When Ni3Mo2N4 (No. 12) is calculated with r²SCAN, the largest atomic magnetic moment is 1.14 Bohr magnetons, the net magnetization is 0.00 T, the modulus of the electron spin polarization P(EF) is 0.00 % and the ferromagnetic stabilization energy relative to the lowest competing magnetic order is -62 meV per magnetic atom. When GaCrMoTe4 (No. 160) is calculated with r2SCAN+rVV10 (remark: the magnetic order is undecided), the largest atomic magnetic moment is 3.43 Bohr magnetons, the net magnetization is 0.19 T, the modulus of the electron spin polarization P(EF) is 85 % and the ferromagnetic stabilization energy relative to the lowest competing magnetic order is -6 meV per magnetic atom. We ran r2SCAN+rVV10 on CoBi3 (R32) (remark: the magnetic order is undecided) and found that its largest atomic magnetic moment is 2.04 Bohr magnetons, its net magnetization is 0.19 T, its modulus of the electron spin polarization P(EF) is 16 % and its ferromagnetic stabilization energy relative to the lowest competing magnetic order is 0.0 meV per magnetic atom. We ran r2SCAN+U on NiFeGaO4 (No. 74) and found that its largest atomic magnetic moment is 3.78 Bohr magnetons, its net magnetization is 0.49 T and its ferromagnetic stabilization energy relative to the lowest competing magnetic order is -111 meV per magnetic atom. We ran r2SCAN+rVV10 on SrCrSb (No. 129) and found that its largest atomic magnetic moment is 3.92 Bohr magnetons, its net magnetization is 0.00 T and its ferromagnetic stabilization energy relative to the lowest competing magnetic order is -341 meV per magnetic atom. When NaMnAs (P4/nmm) is calculated with r²SCAN, the largest atomic magnetic moment is 3.96 Bohr magnetons, the net magnetization is 0.00 T and the ferromagnetic stabilization energy relative to the lowest competing magnetic order is -461.2 meV per magnetic atom. Experiment gives it an ordered moment of 4.01 μB (powder, for Mn, 14 K, neutron diffraction). When LaMnHfO5 (No. 1) is calculated with r2SCAN+U, the largest atomic magnetic moment is 3.36 Bohr magnetons, the net magnetization is 0.00 T and the ferromagnetic stabilization energy relative to the lowest competing magnetic order is -12 meV per magnetic atom. When Li2CuO2 (C2/m) is calculated with HSE (remark: the magnetic order is undecided), the largest atomic magnetic moment is 0.71 Bohr magnetons and the net magnetization is 0.00 T. Experiment gives Li2CuO2 (Immm) a saturation moment per atom of 0.198 μB (single crystal, in a saturating field, 1.45 K, pulsed-field magnetization to 60 T). Experiment gives Li2CuO2 (orthorhombic Immm) an ordered moment of 0.96 μB (for Cu, powder neutron diffraction).